formula	symmetry	functional	volume [Å³/atom]	lab value
Al<sub>2</sub>PbO<sub>4</sub>	Ama2, no. 40	r2SCAN meta-GGA	14.2	volume = 14.14 Å³/atom (diffraction)
Pb4Hf3TiO12	Pm	r2SCANh	13.9	-